Simulation summary

Q: What does rev-vdW-DF2 give for ZnSnS2 (P4mm)?
A: The volume is 22.6 Å3/atom.

Q: What does PET-OMat-S (machine-learned potential) give for Li3Hg2SbO6 (C2/m)?
A: The lowest optical phonon frequency at Γ (imaginary shown as negative) is 30.19 1/cm.

Task: estimate the r2SCAN+D3(BJ) result for B2NP (Cmm2, no. 35) (pressure: 2 GPa).
Answer: volume 12.1 Å3/atom

Task: estimate the PET-OMat-S (machine-learned potential) result for IrPd2NiSi4 (Pm, no. 6).
Answer: bulk modulus B 163 GPa

Task: estimate the DFT (r2SCAN) result for stannous selenide (F-43m, no. 216) (remark: doubtful: so small a gap may close between the k-points).
Answer: theoretical band gap Eg 0.04 eV
When SnSe (Pnma) is measured, the band gap is 0.88 eV (polycrystal, 95% dense, UV-Vis-NIR reflectance).

Q: What does revPBE give for TiTaCo3Al3 (Pmm2)?
A: The D(E) averaged from about 0.2 eV below to about 0.2 eV above EF is 0.896 states/eV per atom.

Q: What does PET-MAD-S 1.6 (machine-learned potential) give for Ru7B3 (P63mc, no. 186) (-2% (10-10) biaxial strain)?
A: The volume is 11.1 Å3/atom.
Measurements on unstrained Ru7B3 (P63mc) find a volume of 11.37 Å³/atom (diffraction).

Task: estimate the DFT-PBEsol result for CoAgCuAl (I-4m2, no. 119) (+2% (001) biaxial strain).
Answer: D(E) averaged from about 0.4 eV below to about 0.4 eV above EF 0.868 states/eV per atom, largest local magnetic moment (spin contribution) 1.013 μ_B, E_strain 2.923 meV per atom and direction-averaged in-plane stress σip (positive for tension) 1.774 GPa

Q: What does DFT (r2SCAN) give for Li2NiGaF7 (Ima2, no. 46)?
A: The largest local magnetic moment (spin contribution) is 1.760 μ_B.

Task: estimate the HSE06@PBE result for Ga5Al3N8 (P3m1, no. 156).
Answer: theoretical band gap Eg 3.88 eV

Q: What does HSE06@PBE give for Suzuki-type Li6MgCl8 (Fm-3m)?
A: The theoretical direct band gap is 7.562 eV.

Task: estimate the DFT-PBE result for Pt4NiGe5 (P3m1, no. 156).
Answer: volume 17.6 Å3/atom